Calculated properties

SrNiAgSi2 (F222)
functional: vdW-DF-cx
near-Fermi-level density of states (DOS, window half-width ≈ 0.4 eV): 0.562 states/eV per atom

Pd9Al2Sn (P-3m1)
functional: DFT-PBEsol
near-Fermi-level density of states (DOS, window half-width ≈ 0.4 eV): 0.683 states/eV per atom
Hill-averaged shear modulus GH: 59.22 GPa
aggregate Young's modulus Y (VRH): 160.7 GPa
highest zone-center phonon frequency of the computed cell: 238.0 cm^-1
Poisson's ratio from the Hill-averaged bulk and shear moduli: 0.357
speed of sound (longitudinal, polycrystalline): 5.011 km s⁻¹

AuCu4InSn2 (Pmm2)
functional: r2SCAN+SOC
near-Fermi-level density of states (DOS, window half-width ≈ 0.4 eV): 0.398 states/eV per atom

In2Ni2BiSb (P-4m2)
functional: DFT (LDA)
near-Fermi-level density of states (DOS, window half-width ≈ 0.4 eV): 0.453 states/eV per atom
highest zone-center phonon frequency of the computed cell: 193.3 cm^-1

MnNi (Pmma), lattice parameters set to MnPt values
functional: hybrid DFT (HSE06)
near-Fermi-level density of states (DOS, window half-width ≈ 0.4 eV): 0.367 states/eV per atom
spin polarisation near the Fermi level: -5.12 %
highest spin moment of any atom: 4.517 μ_B

Zr4TiMoN6 (P3m1)
functional: r2SCAN-L
near-Fermi-level density of states (DOS, window half-width ≈ 0.4 eV): 0.452 states/eV per atom

khatyrkite (Al2Cu)
functional: r2SCAN+SOC
near-Fermi-level density of states (DOS, window half-width ≈ 0.4 eV): 0.319 states/eV per atom

TiSeTe (F-43m), lattice parameters set to HfSeTe values
functional: DFT-PBEsol
near-Fermi-level density of states (DOS, window half-width ≈ 0.4 eV): 0.612 states/eV per atom

Ba4CuPdO6 (C2/m)
functional: DFT-PBEsol
near-Fermi-level density of states (DOS, window half-width ≈ 0.4 eV): 0.308 states/eV per atom
Hill-averaged shear modulus GH: 43.89 GPa
aggregate Young's modulus Y (VRH): 114.2 GPa
Poisson's ratio from the Hill-averaged bulk and shear moduli: 0.301
speed of sound (longitudinal, polycrystalline): 4.781 km s⁻¹
polycrystalline shear wave velocity: 2.553 km s⁻¹

Nb4V2CuAu3 (Amm2)
functional: r2SCAN+SOC
near-Fermi-level density of states (DOS, window half-width ≈ 0.4 eV): 0.681 states/eV per atom

Pd2Co5NiGe4 (Fmm2)
functional: DFT (r2SCAN)
near-Fermi-level density of states (DOS, window half-width ≈ 0.4 eV): 0.492 states/eV per atom
spin polarisation near the Fermi level: -47.85 %
highest spin moment of any atom: 1.666 μ_B

VTaNbC3 (C2)
functional: r2SCAN+SOC
near-Fermi-level density of states (DOS, window half-width ≈ 0.4 eV): 0.443 states/eV per atom

Ba8CuAu3 (C2/m)
functional: HSEsol+SOC
near-Fermi-level density of states (DOS, window half-width ≈ 0.4 eV): 0.813 states/eV per atom

Hf3TaPt8 (Immm)
functional: DFT (r2SCAN)
near-Fermi-level density of states (DOS, window half-width ≈ 0.4 eV): 0.454 states/eV per atom
highest zone-center phonon frequency of the computed cell: 167.4 cm^-1

La2W4SiGe3C2 (I4mm), +1.6% uniaxial strain along [110]
functional: revTPSS
near-Fermi-level density of states (DOS, window half-width ≈ 0.4 eV): 0.449 states/eV per atom

TiNiGa (P-62m)
functional: DFT (r2SCAN)
near-Fermi-level density of states (DOS, window half-width ≈ 0.4 eV): 0.573 states/eV per atom

germanium (Cmmm)
functional: DFT (r2SCAN)
near-Fermi-level density of states (DOS, window half-width ≈ 0.4 eV): 0.373 states/eV per atom
highest zone-center phonon frequency of the computed cell: 162.6 cm^-1

La8AgAuAl2 (I4/mmm), +1.5% shear strain between [100] and [001]
functional: AM05
near-Fermi-level density of states (DOS, window half-width ≈ 0.4 eV): 1.076 states/eV per atom

IrCuAl4 (P4/mcc)
functional: DFT-PBEsol
near-Fermi-level density of states (DOS, window half-width ≈ 0.4 eV): 0.406 states/eV per atom
Hill-averaged shear modulus GH: 19.75 GPa
aggregate Young's modulus Y (VRH): 56.05 GPa
elastic constant C11: 138.4 GPa
elastic constant C12: 136.3 GPa
elastic constant C13: 80.39 GPa

PtB (C2/m)
functional: hybrid DFT (HSE06)
near-Fermi-level density of states (DOS, window half-width ≈ 0.4 eV): 0.193 states/eV per atom

AuSeO3 (P2_1/m)
functional: DFT-PBEsol
near-Fermi-level density of states (DOS, window half-width ≈ 0.4 eV): 0.363 states/eV per atom

FeRuRh10 (C2/m)
functional: hybrid DFT (HSE06)
remark: not the ground state
near-Fermi-level density of states (DOS, window half-width ≈ 0.4 eV): 0.782 states/eV per atom
spin polarisation near the Fermi level: 11.84 %
highest spin moment of any atom: 3.765 μ_B

Ca4Rh2NiPdZn2 (Cm)
functional: DFT-PBEsol
near-Fermi-level density of states (DOS, window half-width ≈ 0.4 eV): 0.471 states/eV per atom
Hill-averaged shear modulus GH: 32.31 GPa
aggregate Young's modulus Y (VRH): 84.92 GPa
highest zone-center phonon frequency of the computed cell: 238.7 cm^-1
E_mix (ref. Ca2RhPdZn and Ca2RhNiZn, both Imm2): 3.705 meV per atom
Poisson's ratio from the Hill-averaged bulk and shear moduli: 0.314

1T-niobium ditelluride
functional: SCAN
near-Fermi-level density of states (DOS, window half-width ≈ 0.4 eV): 0.571 states/eV per atom

Ni6BiSb (Cmmm)
functional: DFT (r2SCAN)
near-Fermi-level density of states (DOS, window half-width ≈ 0.4 eV): 0.877 states/eV per atom
highest zone-center phonon frequency of the computed cell: 247.0 cm^-1
E_mix (ref. Ni3Sb and Ni3Bi, both I4/mmm): 4.854 meV per atom

gamma′-trinickel aluminide
functional: hybrid DFT (HSE06)
near-Fermi-level density of states (DOS, window half-width ≈ 0.4 eV): 0.234 states/eV per atom
spin polarisation near the Fermi level: 1.48 %
highest spin moment of any atom: 0.515 μ_B
measured: ordered moment = 0.075 μB (cubic Cu3Au type (L1_2), for Ni, magnetisation)

LaAu2ZnSn (F222)
functional: DFT (r2SCAN)
near-Fermi-level density of states (DOS, window half-width ≈ 0.4 eV): 0.481 states/eV per atom
highest zone-center phonon frequency of the computed cell: 178.3 cm^-1

SrIn2 (Imma)
functional: DFT (LDA)
near-Fermi-level density of states (DOS, window half-width ≈ 0.4 eV): 0.413 states/eV per atom

Rh10NiPt (I4/mmm)
functional: rVV10
near-Fermi-level density of states (DOS, window half-width ≈ 0.4 eV): 1.488 states/eV per atom
spin polarisation near the Fermi level: -1.45 %
highest spin moment of any atom: 0.447 μ_B

hexagonal vanadium diboride
functional: SCAN
near-Fermi-level density of states (DOS, window half-width ≈ 0.4 eV): 0.373 states/eV per atom

Hf3Zr5S4 (Cm)
functional: DFT (LDA)
near-Fermi-level density of states (DOS, window half-width ≈ 0.4 eV): 0.449 states/eV per atom

NiTeO (P4/nmm)
functional: OFR2
remark: doubtful: a missing or small moment may come from starting with too little spin, or none
near-Fermi-level density of states (DOS, window half-width ≈ 0.4 eV): 0.765 states/eV per atom